Computed values

With r²SCAN+rVV10, we obtain for rhombohedral cobalt aluminum selenide CoAlSe₃ (space group R3m, No. 160) a shear modulus of 27 GPa and an elastic modulus of 69 GPa.
With HSE06, we obtain for orthorhombic indium molybdenum oxide In₂MoO₆ (space group Pbcn, No. 60) a calculated smallest direct band-gap energy E_g,dir of 3.27 eV.
Calculations on Ta2V4O9 (space group P-1) with r²SCAN+U yield a magnetic moment of 0.00 Bohr magnetons per atom.
With anisotropic Eliashberg theory in PBEsol, we obtain for hexagonal niobium beryllium carbide NbBe₂C₂ (space group P6₃/mmc, No. 194) a T_c obtained by solving the anisotropic Eliashberg equations of 14.4 K.
Calculations on monoclinic Bi₃S₄Cl (201) (space group P2₁/m, No. 11) with r2SCAN yield a surface energy per unit area of 0.17 J/m2.
With r²SCAN+rVV10, we obtain for vacancy-ordered double perovskite cesium hexabromotellurate(IV) a bulk modulus B of 15 GPa. Measurements on Cs2TeBr6 (Fm-3m) find a bulk modulus of 14 GPa (powder, synchrotron X-ray diffraction to 10.3 GPa in neon).
With r2SCAN, we obtain for Mo3AlGe3Si2 (space group C2) an average volume per atom of 14.4 Å³/atom.
With r²SCAN with the coupling to phonons, we obtain for tetragonal intermetallic LiCdIn₂ (space group P4/mmm, No. 123) (spin-orbit: if heavy) a Sommerfeld coefficient γ (r2SCAN, SOC-corrected where applicable) of 4.84 mJ/(mol K²).
With r²SCAN+U, we obtain for monoclinic calcium iron oxide Ca₄FeO₅ (space group C2/m, No. 12) an E_f of -2.90 eV/atom.
Calculations on monoclinic potassium sodium aluminum arsenide KNa₅AlAs₃ (space group C2/m, No. 12) with HSE06 yield a calculated band gap E_g of 1.30 eV.
With r²SCAN+rVV10, we obtain for tetragonal Ti₂GeO₆ (103) (space group I4₁/amd, No. 141) an ionization potential of 7.67 eV.
With r2SCAN, we obtain for tetragonal intermetallic Pd₆ZnBi (space group P4/mmm, No. 123) an E_f of -0.29 eV/atom.